ordered PbS0.4Se0.6(110) slab (space group C2/m, No. 12), thickness t = 8.2 Å by DFT (LDA) → calculated smallest direct gap 0.975 eV
ScLu3Gd4O12 (space group P-1, No. 2) by DFT-PBE → volume 13.7 Å³ per atom
potassium metal (K), slab model of the (001) surface, approx. thickness 8 Å, Pb instead of the outermost K by PBE+SOC (remark: doubtful) → density of states within about 0.2 eV of the Fermi level 0.569 states/eV per atom
Y3AlO6 (space group Cmc21) by DFT-PBEsol → electron effective mass 0.53 electron masses
Cs4NF (space group C2/m, No. 12) by DFT-PBE → volume 45.4 Å³ per atom
chalcopyrite copper gallium selenide(110) slab (space group I-42d, No. 122), thickness t = 5.9 Å by DFT-PBE → ionization energy 5.28 eV
GeSi5(100) slab (space group I-4m2, No. 119), H-passivated thin film, t = 3.9 Å by WC → ionization energy 5.04 eV
ordered In0.75Ga0.25Te (space group Pm, No. 6), 2D form, 1-layer by r2SCAN+D3(BJ) → mean distance to the nearest neighbour 2.727 Å, height between the outermost atoms 5.535 Å, lattice constant a 4.248 Å, lattice constant b 7.364 Å
CsInMoWO8 (space group P3m1), neutral O vacancy (site 2 of 4), 36-atom cell by DFT-PBE → mean outward shift of the defect site's first shell of neighbours 0.264 Å, largest shift of a host atom 0.264 Å
α-zirconium monosilicide(001) slab, thickness t = 10.6 Å by DFT-PBEsol → density of states within about 0.2 eV of the Fermi level 0.690 states/eV per atom
Ti2TaAlC2 (space group P63mc) by MACE-MPA-0 (machine-learned potential) → shear modulus (Hill average) 125.1 GPa, Young's modulus (Hill average) 305.6 GPa, elastic constant C11 367.2 GPa, elastic constant C12 99.96 GPa, elastic constant C13 101.0 GPa, elastic constant C33 309.3 GPa
AlGa2P2As (space group P3m1, No. 156) by DFT-PBE → hole mass (harmonic mean over directions) 0.183 m_e, shear modulus (Hill average) 46.33 GPa, Young's modulus (Hill average) 114.7 GPa, elastic constant C11 143.2 GPa, elastic constant C12 42.68 GPa
Cu3Ni2 (space group Immm, No. 71) by revPBE (remark: doubtful) → density of states within about 0.2 eV of the Fermi level 0.749 states/eV per atom
corundum-type In2O3 (space group R-3c), Zn substituting for In, 1 in 12 by DFT-PBEsol → net spin moment of the cell 1 μB, largest spin moment on one atom 0.125 μB
3R-tungsten disulphide (space group R3m, No. 160), 2D form, 1-layer by HSE06@PBE → ionization energy 5.90 eV; vs experiment: WS2 (R3m): ionisation energy = 5.74 eV (film, 1 layer)
CuAu-type BiNa by PET-MAD-S 1.6 (machine-learned potential) → formation energy -0.39 eV per atom; vs experiment: formation enthalpy = -15.6 kcal/mol (298 K)
TiSi2C3 (space group P6_3mc, No. 186), N incorporated on the C sublattice (next to 1 Si and 3 Ti), dopant: N, 16.7% by DFT-PBE (remark: doubtful: the moment doesn't fit the electron count, so bands are partly filled on this k-mesh) → net spin moment of the cell 0.740 μB, largest spin moment on one atom 0.469 μB
Al2Ga(001) slab (space group Immm, No. 71), thickness t = 17.4 Å by DFT-PBE → density of states within about 0.2 eV of the Fermi level 0.463 states/eV per atom
SnRh3La3Sb2 (space group Amm2, No. 38) by DFT-PBEsol → mean distance from Sb to its 12 nearest neighbours 3.158 Å
LiHgP (space group R3m), under +3% of biaxial strain in the (111) plane by PBEsol+D3(BJ) → calculated gap between filled and empty levels 0.068 eV
tetragonal barium dioxide(001) slab (space group I4/mmm, No. 139), thickness t = 3.4 Å by DFT-r2SCAN → calculated smallest direct gap 3.346 eV
ordered Nb0.5Ta0.5C(110) slab (space group P4/mmm, No. 123), thickness t = 6.7 Å by DFT-PBE → calculated band gap 0.00 eV
ZnLa3O4 (space group P-43m, No. 215) by DFT-r2SCAN → calculated band gap 0.00 eV
ordered HfSTe0.25Se0.75 (space group Cm, No. 8) by PBE+D3(BJ) → formation energy -1.44 eV per atom
ordered Mg0.5Hg0.25Zn0.25O(010) slab (space group Amm2, No. 38), thickness t = 8.0 Å by revPBE+D3(BJ) (remark: doubtful: it includes the strain energy of another functional's geometry) → surface energy 1.89 J/m²
NiAs-type BiRh(10-10) slab, thickness t = 14.5 Å by DFT-PBE → work function 4.25 eV
AlWN2 (space group P3m1, No. 156) by DFT-PBEsol → lattice constant a 2.972 Å, lattice constant c 5.770 Å, density 8.986 g/cm³, mean distance to the nearest neighbour 1.894 Å, shortest distance between two atoms 1.841 Å
CrNaSe2(11-20) slab (space group R-3m, No. 166), thickness t = 5.5 Å by DFT-r2SCAN → magnetic moment 0.75 μB per atom
NbZr(001) slab (space group P2_1/m, No. 11), thickness t = 11.3 Å by DFT-PBE → work function 3.44 eV
ordered Ge1.5Si1.5N4 (space group P-6, No. 174), C incorporated on the N sublattice (next to 3 Ge), 1 out of 16 by DFT (LDA) → net spin moment of the cell 1 μB, largest spin moment on one atom 0.672 μB
cubic disodium tungstate, Nb incorporated on the W sublattice, 1 out of 4 by DFT-r2SCAN → net spin moment of the cell 1 μB, largest spin moment on one atom 0.212 μB
ordered Ge0.5Si0.5O2(001) slab (space group P2_1, No. 4), thickness t = 14.3 Å by HSE06@PBE → calculated smallest direct gap 4.700 eV